Computed values

- rock-salt InAs (Fm-3m): SCAN (remark: doubtful: it includes the strain energy of another functional's geometry) formation energy -0.08 eV per atom; vs measured: InAs (F-43m): formation enthalpy = -58.6 kJ/mol (298 K)
- Pb₂TiSnO₆ (lead titanium tin oxide) (I4mm), under biaxial strain of -1.5% in the (001) plane: MACE-MPA-0 (machine-learned potential) (remark: doubtful: it relaxed to a cell whose proportions differ from the given one's by over 8%) volume 15.0 Å³ per atom
- LiScSTe (Pmm2), -3% biaxial strain in (001), no Poisson relaxation: r2SCAN0 (remark: doubtful: the step to a band edge, which was taken from another method's bands, may not hold here) calculated smallest direct gap 1.584 eV
- Tl5VF8 (R-3m): PBE+U formation energy -2.35 eV per atom
- Hf-Mo-Ga compound Hf₆MoGa₂ (P6̄2m): PET-OMat-S (machine-learned potential) (remark: without LO-TO splitting) highest zone-center phonon 196 cm⁻¹
- rock-salt NbC (Fm3̄m), lattice fixed to that of NbN: rSCAN density of states within about 0.2 eV of the Fermi level 0.325 states/eV per atom
- S (Pm-3m): TPSS volume 17.4 Å³ per atom; vs measured: S (Fddd): volume = 25.76 Å³/atom (298 K, diffraction)
- CoNiTe2 (P-3m1): GGA-PBE lattice constant a 3.972 Å, lattice constant c 5.289 Å, density 8.566 g/cm³, mean distance to the nearest neighbour 2.625 Å, shortest distance from Ni to its first shell of neighbours 2.644 Å, longest distance from Ni to its first shell of neighbours 2.677 Å
- Pd (Fm3̄m): LDA volume 14.2 Å³ per atom; vs measured: volume = 14.71 Å³/atom (diffraction)
- SnGe3 (R3m), -1% uniaxial strain along [11-20]: r²SCAN mean transverse strain 0.217 %
- InGaN2 (P-4m2), +0.5% biaxial strain in the (001) plane: PBE+D4 (remark: without LO-TO splitting) highest zone-center phonon 606 cm⁻¹
- MoSeTe, 2D slab, strained +3.6% along both in-plane axes: GGA-PBEsol hole mass (harmonic mean over directions) 0.581 m_e, energy relative to the unstrained cell 29.67 meV/atom, mean in-plane stress, positive in tension 3.887 N/m